According to r2SCAN+rVV10, rhombohedral K3Ag2Te2Cl [R-3m] has a calculated bandgap energy of 1.15 eV.

At the r2SCAN+rVV10 level, monoclinic tetraphosphorus hexasulfide [P21/m] shows a ρ of 2.23 g/cm³, an energy relative to competing phases of 15 meV atom⁻¹ and an E_coh of 3.46 eV per atom.

According to r2SCAN+rVV10, trigonal Ca4La2SiTe5 [P-3m1] has a ρ of 4.75 g/cm³, an energy relative to competing phases of 13 meV atom⁻¹ and an E_coh of 4.62 eV per atom.

At the r²SCAN level, triclinic LuHfHO3 [P-1] shows a formation enthalpy of -3.10 eV per atom.

According to r2SCAN+rVV10, tetragonal tungsten oxytetrafluoride [I4] has an average volume per atom of 13.2 Å³ per atom. In experiments on WOF4 (C2/m), the volume is 14.86 Å³/atom (diffraction).

At the r²SCAN level, rhombohedral Rh4Pt2BeAl6 [R-3m] shows a ρ of 8.98 g/cm³, an energy relative to competing phases of 18 meV atom⁻¹, an E_coh of 5.57 eV per atom and an electronic density of states at the Fermi level N(EF) of 0.12 per eV per atom.

At the r²SCAN level, orthorhombic HfOs2B [Pnma] shows a ρ of 17.75 g/cm³, an energy relative to competing phases of 119 meV atom⁻¹, an E_coh of 7.67 eV per atom and an electronic density of states at the Fermi level N(EF) of 0.50 per eV per atom.

According to GGA-PBE, Heusler Zr2TiAl has an average volume per atom of 19.9 Å³ per atom.